monoclinic SnSi3CGe3 (Cm); MACE-MPA-0 (machine-learned potential); ΘD (elastic) 286.4 K
tetragonal copper(II) sulfide (P4_2/mmc), ε_[110] = +1.5%, uniaxial; DFT (PBEsol); electronic DOS in a window of about ±0.2 eV centered on the Fermi energy 0.376 states/eV per atom; mean magnitude of the group velocity on the Fermi surface 6.490 10⁵ m/s; strain energy Es 0.025 meV/atom; uniaxial normal stress (compression negative) 0.045 GPa
monoclinic InNbO2Te2 (P2_1), uniaxial ε_[001] = +2%, ε⊥ = 0; HSE06@PBE; calculated band gap 0.92 eV
tetragonal CaHfB4C4 (P4/m); MACE-MPA-0 (machine-learned potential); volume per atom 9.4 Å3/atom
tetragonal PbSnO2 (I-4m2); B3LYP (remark: doubtful: it includes the strain energy of another functional's geometry); relative energy vs. Pmma ordering 2.621 meV/atom
orthorhombic GaBNAs (Pmn2_1); DFT (PBEsol); E_form -0.30 eV per atom
Ti2CuAl (Pmmm); EAM (force field) (remark: doubtful: it relaxed to a cell whose proportions differ from the given one's by over 8%); lowest ω_opt(Γ) (< 0 if imaginary) 106.2 cm⁻¹
hexagonal Bi2InGaO6 (P-6m2), lattice parameters set to Lu2InGaO6 values; HSE06@PBE; calculated min. direct gap 3.199 eV
WMoS4 (P-6m2); hybrid DFT (HSE06); calculated band gap 1.32 eV [measured: WMoS4 (alloy, P63/mmc): band gap = 1.4 eV (photoluminescence at ambient conditions)]
orthorhombic ZrTiSi2 (Pmn2_1), -3% (001) biaxial strain; revPBE; calculated band gap 0.00 eV
monoclinic Y2In3BAs6 (Cm); DFT (PBE); E_form -0.32 eV per atom
monoclinic Hf3Co4Ni2Si6 (C2/m); DFT (PBEsol); volumetric mass density 8.970 g/cm³; average nearest-neighbour interatomic distance 2.340 Å; a-axis lattice constant 5.219 Å; b-axis lattice constant 15.67 Å; c 5.450 Å; angle β between the conventional lattice vectors a and c 118.6 degrees
orthorhombic PbSnH8 (Amm2); rev-vdW-DF2; a-axis lattice constant 4.795 Å; b-axis lattice constant 3.929 Å; c 12.77 Å; volumetric mass density 4.611 g/cm³; average nearest-neighbour interatomic distance 1.165 Å
rhombohedral Zr3Te2S (R32); DFT (r2SCAN); volume per atom 22.2 Å3/atom
cubic LiCaSnNbO6 (F-43m); HSE06@PBE; calculated min. direct gap 5.556 eV
rhombohedral Y3ScO6 (R3), -0.5% (10-10) biaxial strain; DFT (PBEsol); (10-10) out-of-plane strain 0.446 %
orthorhombic In5P2As3 (Imm2); rSCAN; harmonic mean of the directional hole effective masses 0.074 mₑ
hexagonal LaZn2 (P6/mmm), [1-100], [0001] shear strain component = +1.5%; WC; electronic DOS in a window of about ±0.2 eV centered on the Fermi energy 0.825 states/eV per atom; mean magnitude of the group velocity on the Fermi surface 4.029 10⁵ m/s
arsenic, ultrathin sheet, +1% in-plane uniaxial strain perpendicular to the shortest lattice vector; DFT-LDA; strain energy Es 0.151 meV/atom; uniaxial stress as force per unit width (positive for tension) 0.145 N/m
γ-lanthanum, at 1 GPa; DFT (PBE); electronic DOS in a window of about ±0.2 eV centered on the Fermi energy 2.698 states/eV per atom; mean magnitude of the group velocity on the Fermi surface 3.158 10⁵ m/s
monoclinic NbVO5 (Cm), -2.4% (001) biaxial strain; DFT (r2SCAN); a-axis lattice constant 11.98 Å; b-axis lattice constant 3.614 Å; c 4.174 Å; volumetric mass density 4.113 g/cm³; average nearest-neighbour interatomic distance 1.745 Å; shortest O–neighbor distance in the first coordination shell 1.578 Å
hexagonal Zr3Ge3N8 (P-6); DFT-LDA; calculated min. direct gap 1.384 eV
hexagonal cadmium sulfide (P6_3mc), +1.5% (10-10) biaxial strain; PET-MAD-S 1.6+D3(BJ) (machine-learned potential); volume per atom 25.2 Å3/atom [measured: unstrained CdS (F-43m): volume = 24.81 Å³/atom (diffraction)]
trigonal GeSi2 (P3m1); PET-OMat-S (machine-learned potential); volume per atom 21.4 Å3/atom
hexagonal ScBN2 (P-6m2); DFT (PBEsol); lowest ω_opt(Γ) (< 0 if imaginary) -731.1 cm⁻¹
tetragonal Nb3MoCo8 (P-4m2), at 3 GPa; DFT (PBEsol); net magnetic moment μ 0.00 μ_B/atom
rhombohedral chromium(III) telluride (R-3); PET-OMat-S (machine-learned potential); volume per atom 25.3 Å3/atom [measured: Cr2Te3 (P-31c): volume = 24.27 Å³/atom (diffraction)]
tetragonal CsNaNb2O6 (P4/mmm); DFT (PBE) (remark: doubtful); harmonic mean of the directional hole effective masses 0.997 mₑ
trigonal MgZnTe2 (P3m1); DFT (PBEsol); volumetric mass density 4.696 g/cm³; average nearest-neighbour interatomic distance 2.683 Å; a-axis lattice constant 4.401 Å; mean distance between the magnesium site and the 4 closest atoms 2.754 Å
cubic TiVF6Cl2 (Fm-3m); LAK; electronic DOS in a window of about ±0.2 eV centered on the Fermi energy 1.619 states/eV per atom; spin polarization near the Fermi level 25.27 %; highest spin moment of any atom 2.176 μB
tetragonal SnCdO2 (P4mm); PBE+D3(BJ); lowest ω_opt(Γ) (< 0 if imaginary) 111.2 cm⁻¹
hexagonal SnSi4C7 (P-6); HSE06@PBE; calculated min. direct gap 0.760 eV